Compound & Symmetry & Case & experiment & Functional & Remark & Result \\
\hline
OsGa$_{3}$ intermetallic & P4$_{2}$/mnm, tetragonal & +1.2% biaxial strain in the (001) plane & - & PBEsol & - & total energy per atom referenced to zero strain 3.440 meV atom⁻¹; mean in-plane normal stress in the tension-positive convention 2.552 GPa \\
BaInGa$_{3}$ intermetallic & I$\bar{4}$m2, tetragonal & +1% biaxial strain in the (001) plane & - & PET-MAD-S 1.6 (machine-learned potential) & without LO-TO splitting & highest optical phonon frequency at Γ 201 cm^-1 \\
InGa2Al3Sb6 & P3m1 & at 4 GPa & - & MACE-MPA-0 (machine-learned potential) & - & volume per atom 29 Å^3/atom \\
MgZn$_{3}$Hg$_{2}$S$_{5}$Se & Cm, monoclinic & - & - & LDA & - & electron effective mass m* 0.09 mₑ \\
indium gallium fluoride In$_{2}$GaF$_{5}$ & I4mm, tetragonal & - & - & r2SCAN+rVV10 & - & lowest optical phonon frequency at Γ (imaginary shown as negative) 51.38 cm^-1 \\
full-Heusler Co$_{2}$FeSi & - & +2.25% biaxial strain in the (001) plane & unstrained Co2FeSi (L2_1 full Heusler, Fm-3m): ordered moment = 2.6 μB (for Fe, 300 K, XMCD at L2) & rSCAN & - & N(E) within ~0.2 eV of E$_{F}$ 0.192 states/eV per atom; average Fermi velocity 8.288 10⁵ m/s; electron spin polarization in an energy window around E$_{F}$ 50.93 %; maximum local spin moment 3.107 Bohr magnetons \\
gallium aluminum nitride Ga$_{4}$AlN$_{5}$ & I$\bar{4}$m2, tetragonal & at 8 GPa & - & PBEsol & - & lowest optical phonon frequency at Γ (imaginary shown as negative) 130.6 cm^-1; average lattice thermal conductivity at 300 K 130.9 W m⁻¹ K⁻¹; in-plane (⊥ c) lattice thermal conductivity at 300 K 150.0 W m⁻¹ K⁻¹; mean phonon thermal conductivity κ$_{ph}$ at 300 K, excluding phonon-isotope scattering 148.0 W m⁻¹ K⁻¹ \\
titanium tantalum nitride Ti$_{3}$TaN & Pm$\bar{3}$m, cubic & - & - & r²SCAN & - & lowest optical phonon frequency at Γ (imaginary shown as negative) 183.1 cm^-1 \\
calcium vanadium nitride Ca$_{2}$VN$_{3}$ & C2/c, monoclinic & - & - & r2SCAN+D3(BJ)-ATM & - & formation energy per atom -1.3 eV per atom \\
Ag$_{3}$AsSe$_{4}$ & P$\bar{4}$3m, cubic & - & - & r²SCAN & - & volume per atom 26 Å^3/atom \\
rubidium aluminum telluride RbAlTe$_{2}$ & C2/c, monoclinic & - & - & PBEsol & - & directionally averaged hole effective mass (harmonic mean) 0.664 mₑ \\
distrontium copper trioxide & Immm, orthorhombic & -1.2% biaxial strain in the (001) plane & - & PBEsol & - & N(E) within ~0.2 eV of E$_{F}$ 0.118 states/eV per atom; total energy per atom referenced to zero strain 2.552 meV atom⁻¹; mean in-plane normal stress in the tension-positive convention -2.464 GPa \\
NaTl3Br4 & Cmmm & +3% uniaxial strain along [010], other dimensions held & - & HSE06 & - & calculated energy gap 2.9 eV \\
cadmium magnesium sulfide Cd$_{2}$Mg$_{5}$S$_{7}$ & R3m, rhombohedral & - & - & MACE-MPA-0+D3(BJ) (machine-learned potential) & - & Hill-averaged shear modulus G$_{H}$ 16.91 GPa; Hill-averaged Young's modulus 46.34 GPa; C$_{11}$ 89.13 GPa; C$_{12}$ 48.53 GPa; C$_{13}$ 41.61 GPa; C$_{33}$ 92.83 GPa \\
rubidium potassium sodium antimonide (RbK3Na2Sb2) & P3m1 & - & - & HSE06 & - & volume per atom 39 Å^3/atom \\
Rb$_{3}$WO$_{3}$F$_{3}$ & R3, rhombohedral & +1.5% shear strain between [1-100] and [11-20] & - & PBEsol & without LO-TO splitting & highest optical phonon frequency at Γ 899 cm^-1 \\
HfCu$_{2}$ intermetallic & P6/mmm, hexagonal & +2.25% biaxial strain in the (0001) plane & - & PBEsol & - & N(E) within ~0.2 eV of E$_{F}$ 0.552 states/eV per atom; average Fermi velocity 4.525 10⁵ m/s; mean in-plane normal stress in the tension-positive convention 5.212 GPa \\
NiPt2Au9 & C2/m & -1.5% biaxial strain in the (001) plane & - & r2SCAN+SOC & - & N(E) within ~0.4 eV of E$_{F}$ 0.498 states/eV per atom \\
Cs3TeO4F & P-43m & +3% biaxial strain in the (111) plane & - & r2SCAN+D4 & - & calculated direct band gap 3.836 eV \\
In$_{2}$BP$_{3}$ & I$\bar{4}$m2, tetragonal & - & - & rev-vdW-DF2 & without LO-TO splitting & highest optical phonon frequency at Γ 594 cm^-1 \\
BiCrO3 & R-3c & - & - & r²SCAN & not the ground state; without LO-TO splitting & highest optical phonon frequency at Γ 691 cm^-1 \\
barium calcium telluride Ba$_{4}$CaTe$_{5}$ & R$\bar{3}$m, rhombohedral & - & - & r²SCAN & without LO-TO splitting & highest optical phonon frequency at Γ 185 cm^-1 \\
La$_{3}$AuGa$_{2}$ intermetallic & P4/mmm, tetragonal & - & - & r2SCAN+rVV10 & - & N(E) within ~0.2 eV of E$_{F}$ 0.842 states/eV per atom \\
hafnium tin lead oxide Hf$_{2}$SnPbO$_{8}$ & C2, monoclinic & - & - & SOGGA & doubtful: it includes the strain energy of another functional's geometry & energy of mixing ΔE$_{mix}$ (reference states: HfSnO$_{4}$ and HfPbO$_{4}$, both in space group C2/c) 6.617 meV atom⁻¹ \\